{"formula": "VRu2Zn", "sg": "P4/mmm, tetragonal", "case": "at p = 12 GPa", "xc": "HSE06", "lowest optical phonon frequency at Γ (imaginary shown as negative) [cm-1]": 125.1}
{"formula": "Nb6Pt3CuNi2", "sg": "C2/m, monoclinic", "xc": "PBEsol", "B0 [GPa]": 227}
{"formula": "K2CdGeS4", "sg": "C2", "case": "on the lattice of K2CdSnS4", "xc": "HSE06", "lowest optical phonon frequency at Γ (imaginary shown as negative) [cm-1]": 59.28}
{"formula": "HfTiTe4", "sg": "P2/m, monoclinic", "case": "at p = 1.5 GPa", "xc": "HSE06+D3(BJ)", "volume per atom [Å³/atom]": 25.3}
{"formula": "HfZrMoCu", "sg": "P4mm", "xc": "SCAN", "volume per atom [Å³/atom]": 17.5}
{"formula": "Mg2Cd4S3Se3", "sg": "Cm", "xc": "HSE06", "remark": "without LO-TO splitting", "highest optical phonon frequency at Γ [cm-1]": 294}
{"formula": "HfIrCu", "sg": "Cmcm, orthorhombic", "xc": "HSEsol+SOC", "volume per atom [Å³/atom]": 15.8}
{"formula": "CaLa2TiO6", "sg": "C2/m, monoclinic", "xc": "PBEsol", "volume per atom [Å³/atom]": 13.3}
{"formula": "LaNi", "sg": "Cmcm, orthorhombic", "xc": "mBEEF", "electronic DOS in a window of about ±0.2 eV centered on the Fermi energy [states/eV per atom]": 0.832, "Fermi velocity averaged over the Fermi surface [10⁵ m/s]": 3.985}
{"formula": "InGa4As2Sb3", "sg": "R3m, rhombohedral", "case": "+1.5% uniaxial deformation along [0001]", "xc": "PBEsol", "calculated bandgap energy [eV]": 0.00}
{"formula": "InSn", "sg": "P-6m2", "xc": "rMS-RPBEl", "electronic DOS in a window of about ±0.2 eV centered on the Fermi energy [states/eV per atom]": 0.532, "Fermi velocity averaged over the Fermi surface [10⁵ m/s]": 12.43}
{"formula": "Ag3As11", "sg": "Cm", "case": "+2% biaxial strain in the (001) plane", "xc": "PBEsol", "remark": "without LO-TO splitting", "highest optical phonon frequency at Γ [cm-1]": 264}
{"formula": "CsRbTl2Hg2S4", "sg": "P2", "xc": "r2SCAN", "volume per atom [Å³/atom]": 35.2}
{"formula": "TiNb2Mo3", "sg": "Cmm2, orthorhombic", "case": "biaxial ε∥ = +3.6%, (100) plane", "xc": "PBEsol", "volume per atom [Å³/atom]": 16.8}
{"formula": "MgSnO3", "sg": "P2_1/m, monoclinic", "case": "biaxial ε∥ = -3%, (001) plane", "xc": "rVV10", "energy difference ΔE with respect to the unstrained lattice [meV atom⁻¹]": 11.01, "average in-plane stress (tensile positive) [GPa]": -4.309}
{"formula": "KNaZnTe2", "sg": "I-4m2, tetragonal", "xc": "evGW0@r2SCAN", "calculated bandgap energy [eV]": 2.21}
{"formula": "MgSn4Se5", "sg": "C2/m, monoclinic", "xc": "PBEsol", "calculated bandgap energy [eV]": 0.00}
{"formula": "In", "sg": "I4/mmm, tetragonal", "xc": "LDA", "electronic DOS in a window of about ±0.2 eV centered on the Fermi energy [states/eV per atom]": 0.410, "Fermi velocity averaged over the Fermi surface [10⁵ m/s]": 16.21}
{"formula": "rock-salt ZnO", "expt.": "bulk modulus 202.5 GPa (powder, 300 K, high-pressure X-ray diffraction)", "xc": "LDA", "B0 [GPa]": 209}
{"formula": "ScZnAlO4", "sg": "Imma, orthorhombic", "case": "in the unit cell of ScZnGaO4", "xc": "evGW0@r2SCAN", "calculated direct band gap [eV]": 5.613}
{"formula": "ZnV2O6", "sg": "C2, monoclinic", "xc": "BLYP", "volume per atom [Å³/atom]": 14.4}
{"formula": "NiCu4Al5", "sg": "P4/mmm, tetragonal", "xc": "HSE06", "remark": "doubtful: it includes the strain energy of another functional's geometry", "E_f [eV per atom]": -0.29}
{"formula": "SrAl2Te4", "sg": "I422, tetragonal", "case": "under biaxial strain of -2.25% in the (001) plane, other dimensions fixed", "xc": "r2SCAN", "lowest optical phonon frequency at Γ (imaginary shown as negative) [cm-1]": 40.85, "average ε∞": 6.728, "isotropically averaged refractive index n(λ → ∞)": 2.594}
{"formula": "In3GaP4", "sg": "R-3m", "xc": "PET-OMat-S (machine-learned potential)", "E_f [eV per atom]": 0.02}
{"formula": "In2Ga3P4As", "sg": "R3m", "xc": "r2SCAN+D4", "remark": "doubtful: it includes the strain energy of another functional's geometry", "E_f [eV per atom]": -0.39}
{"formula": "Ti2Au3", "sg": "C2/m", "xc": "PBEsol", "longitudinal wave speed cL in a polycrystal [km s⁻¹]": 4.115, "S-wave velocity of the polycrystalline material [km s⁻¹]": 1.969, "elastic-constant Debye temperature TD [K]": 259.5}
{"formula": "Zn4Mg2Se4TeS", "sg": "Cm, monoclinic", "xc": "PBEsol", "calculated bandgap energy [eV]": 0.76}
{"formula": "InGaTe2", "sg": "P3m1, trigonal", "case": "biaxial ε∥ = -1.2%, (0001) plane", "xc": "PET-OMat-S+D3(BJ) (machine-learned potential)", "lowest optical phonon frequency at Γ (imaginary shown as negative) [cm-1]": 19.69}
{"formula": "Y2CuAg", "sg": "Amm2, orthorhombic", "xc": "PBEsol", "E_f [eV per atom]": -0.26}
{"formula": "Hg4Se3Te", "sg": "R3m, rhombohedral", "xc": "optB88-vdW", "volume per atom [Å³/atom]": 32.1}
{"formula": "Co2GeS4", "sg": "I-42m, tetragonal", "xc": "r2SCAN0", "calculated bandgap energy [eV]": 4.02}
{"formula": "SrGa4O7", "sg": "C2/c, monoclinic", "case": "+1.5% [010] uniaxial strain, lateral dimensions fixed", "xc": "HSE06+BSE", "refractive index at 589 nm including excitonic effects": 1.837}